DFT results

Compound & Symmetry & Method & Theoretical electronic band gap [eV] & observed \\
\hline
cubic iridium ditelluride (IrTe$_{2}$) & Pa$\bar{3}$ & HSE06 & 0.00 & IrTe2 (C2/m): band gap 0 eV (a metal, no gap) \\